Simulation summary

Q: What does EAM (force field) give for ordered Zr1.5Ti0.5AgCu (space group I4mm, No. 107)?
A: The volume is 18 Å³ per atom.

Task: estimate the r2SCAN result for Ga1 Ta1 (space group Cmcm, No. 63).
Answer: volume 16 Å³ per atom

Q: What does TM give for Cd5 Cu1 (space group P4/mmm, No. 123)?
A: The volume is 19 Å³ per atom.

Task: estimate the PET-MAD-S 1.6 (machine-learned potential) result for Ge1 O4 Ti1 (space group I-4m2, No. 119) (1 + 1 superlattice).
Answer: volume 11 Å³ per atom

Task: estimate the LDA result for Na3 O4 Re1 (space group I-42m, No. 121).
Answer: volume 13 Å³ per atom

Task: estimate the PBEsol result for CsHS (space group P21/m).
Answer: volume 29 Å³ per atom

Q: What does r2SCAN give for Ni3 Ti1 (space group Fmmm, No. 69)?
A: The volume is 11 Å³ per atom.
In the lab, Ni3 Ti1 (P63/mmc) shows a volume of 11.67 Å³/atom (diffraction).

Q: What does HSE06 give for Al1 Ca1 La1 Si1 (space group Amm2, No. 38)?
A: The volume is 27 Å³ per atom.

Task: estimate the r2SCAN result for Cu1 Rb1 S1 (space group P63/mmc, No. 194).
Answer: volume 23 Å³ per atom

Task: estimate the r2SCAN+SOC result for ZrNb3C3 (space group R3m).
Answer: volume 13 Å³ per atom

Q: What does vdW-DF2 give for Pd4CuIn3 (space group P4/mmm)?
A: The volume is 19 Å³ per atom.

Task: estimate the BEEF-vdW result for ordered Zr0.5Ti1.5Mo3Cr (space group R3m, No. 160).
Answer: volume 17 Å³ per atom

Q: What does SevenNet-0 (machine-learned potential) give for elpasolite K2NaCuF6?
A: The volume is 15 Å³ per atom.

Q: What does PBEsol give for Ca1 In2 O6 Ti1 (space group R3, No. 146) (at 6 GPa)?
A: The volume is 12 Å³ per atom.

Task: estimate the HSE06+D3 result for LiI (space group P-3m1) (-0.5% uniaxial strain along [1-100]).
Answer: volume 32 Å³ per atom
Measurements on unstrained LiI (Fm-3m) find a volume of 27.00 Å³/atom (diffraction).

Q: What does AM05 give for ordered In0.25Al0.75P0.25Sb0.75 (space group R3m, No. 160) (-2% uniaxial strain along [11-20])?
A: The volume is 28 Å³ per atom.

Q: What does SevenNet-l3i5 (machine-learned potential) give for SrAl4S7 (space group C2/c)?
A: The volume is 25 Å³ per atom.

Q: What does OFR2 give for Y3AlN (space group Pm-3m)?
A: The volume is 21 Å³ per atom.

Q: What does LDA give for ordered Ga0.2Al0.8P0.2As0.8 (space group Imm2, No. 44)?
A: The volume is 22 Å³ per atom.

Q: What does r2SCAN-L give for B1 Ba1 Br1 O3 Pb1 (space group P3, No. 143) (-2.4% biaxial strain in the (0001) plane)?
A: The volume is 22 Å³ per atom.

Q: What does r2SCAN+SOC give for Ag1 Lu2 Pd1 (space group P4/mmm, No. 123)?
A: The volume is 21 Å³ per atom.

Q: What does r2SCAN give for MgBeSn2P2As2 (space group P1) (+1% biaxial strain in the (001) plane)?
A: The volume is 24 Å³ per atom.

Q: What does PBEsol give for AuIn2 (space group Fm-3m)?
A: The volume is 23 Å³ per atom.
Experiment gives it a volume of 22.91 Å³/atom (diffraction).

Q: What does PET-OMat-S (machine-learned potential) give for F2 Fe1 O2 Sr2 (space group I4/mmm, No. 139) (-2.4% uniaxial strain along [110])?
A: The volume is 15 Å³ per atom.

Task: estimate the r2SCAN result for Ag1 Au1 Cd1 Ge1 Te4 (space group I-4, No. 82).
Answer: volume 32 Å³ per atom

Q: What does rigid-ion Morse (force field) give for Mg3ZnO4 (space group C2/m) (at 3 GPa)?
A: The volume is 9 Å³ per atom.

Task: estimate the PET-MAD-S 1.6 (machine-learned potential) result for rhombohedral BaBiO3 (space group R-3, No. 148) (+0.75% biaxial strain in the (11-20) plane).
Answer: volume 17 Å³ per atom
In experiments on unstrained BaBiO3 (R-3), the volume is 16.52 Å³/atom (diffraction).

Task: estimate the r2SCAN+rVV10 result for Co1 Ge2 Hf1 (space group P4/nmm, No. 129) (+4.5% biaxial strain in the (110) plane).
Answer: volume 17 Å³ per atom

Task: estimate the PBEsol result for ordered In0.25Ga0.75N (space group Pm, No. 6).
Answer: volume 12 Å³ per atom

Q: What does PET-MAD-S 1.6 (machine-learned potential) give for Ga1 P1 (space group Pa-3, No. 205)?
A: The volume is 19 Å³ per atom.
In experiments on Ga1 P1 (F-43m), the volume is 20.24 Å³/atom (diffraction).

Q: What does r2SCAN give for Br5 Cl1 Cs2 Ge1 (space group I4mm, No. 107)?
A: The volume is 35 Å³ per atom.

Q: What does HSE06 give for ordered CaZnSi0.5Ge0.5 (space group P-6m2, No. 187)?
A: The volume is 22 Å³ per atom.